PbFe4As10O22 (P-1) was studied in HSE06 (remark: not the ground state), where its magnetic moment equals 0.54 μB/atom. Within r2SCAN, BaSrTl4O4 (P2/m) is found to have a hole mass (harmonic mean over directions) of 0.607 m_e. Within HLE16, Ba3As2S8 (P-3m1) (+1.5% biaxial strain in the (0001) plane) (remark: doubtful) is found to have a hole mass (harmonic mean over directions) of 1.068 m_e. Co2PdPtNi5 (P-1) (P-1 order with 100% unlike pairs) was studied in r2SCAN, where its volume equals 11.7 Å³/atom. Sr3CaO4 (Pm-3m) was studied in r2SCAN, where its bulk modulus equals 98 GPa. magnesium orthogermanate (Mg2GeO4) (Fd-3m) (7.5 GPa) was studied in WC (remark: doubtful), where its hole mass (harmonic mean over directions) equals 0.890 m_e. Fe4Ni5 (I4/m) was studied in PBEsol, where its volume equals 10.8 Å³/atom. Within MACE-MPA-0 (machine-learned potential), Ba3ScO (Pm-3m) (remark: without LO-TO splitting) is found to have a highest zone-center phonon of 131 cm-1. Sr2Al2Te5 (P-3m1) (at the lattice parameters of Ca2Al2Te5) was studied in optB88-vdW, where its hole mass (harmonic mean over directions) equals 0.462 m_e. Within HSE12, Cd4AtI7 (Cm) is found to have a calculated smallest direct gap of 3.123 eV. Within r2SCAN, W4Ir2PtAg (Pmm2) is found to have a volume of 15.3 Å³/atom. Sc3AsOS2 (C2/m) was studied in HSE06, where its calculated smallest direct gap equals 0.622 eV. Mg2Pd2Ga3 (C2/m) was studied in r2SCAN, where its mean distance from the Pd site to its 10 nearest neighbours equals 2.703 Å. antifluorite magnesium silicide (uniaxial [111] strain of +0.8%) was studied in optB88-vdW, where its lowest optical phonon at the zone centre (negative if imaginary) equals 253.8 cm⁻¹. In2Sn7 (P-31m) ((0001) biaxial strain, ε = +1%) was studied in r2SCAN, where its lattice constant a equals 5.849 Å, its lattice constant c equals 8.387 Å, its density equals 7.089 g/cm³, its mean distance to the nearest neighbour equals 3.355 Å, its shortest distance from In to its first shell of neighbours equals 3.377 Å and its longest distance from In to its first shell of neighbours equals 3.441 Å. MnCr2SnO6 (R3) was studied in r2SCAN, where its largest spin moment on one atom equals 4.476 μB. LaAuGa2Al4 (P4/mmm) was studied in PBEsol+D3, where its density of states within about 0.2 eV of the Fermi level equals 0.246 states/eV per atom. BaAg2 (P6/mmm) was studied in PET-OMat-S (machine-learned potential), where its shear modulus (Hill average) equals 13.77 GPa, its Young's modulus (Hill average) equals 35.98 GPa, its elastic constant C11 equals 57.07 GPa, its elastic constant C12 equals 32.31 GPa, its elastic constant C13 equals 20.71 GPa and its elastic constant C33 equals 33.69 GPa. ZnSnP14 (Pnma) (uniaxial [010] strain of -3%) was studied in r2SCAN, where its calculated smallest direct gap equals 1.409 eV. Experiment gives unstrained ZnSnP14 (Pnma) a band gap of 1.6 eV. Within PBEsol, CaNaAuGeS4 (C2) (-4.5% biaxial strain in the (010) plane) is found to have a volume of 21.8 Å³/atom. Within SevenNet-0 (machine-learned potential), Zr6N (P-31m) (uniaxial [11-20] strain of +0.5%) is found to have a volume of 21.3 Å³/atom. Within PBEsol, LiNbS2 (P-6m2) (remark: doubtful) is found to have a static dielectric constant of 16.3. Within r2SCAN, Be4Zn2Se5Te (P3m1) is found to have a volume of 20.0 Å³/atom. Within WC, CoNiCu2 (P-6m2) is found to have a density of states within about 0.2 eV of the Fermi level of 0.935 states/eV per atom, a spin polarisation near the Fermi level of -45.79 % and a largest spin moment on one atom of 1.592 μB.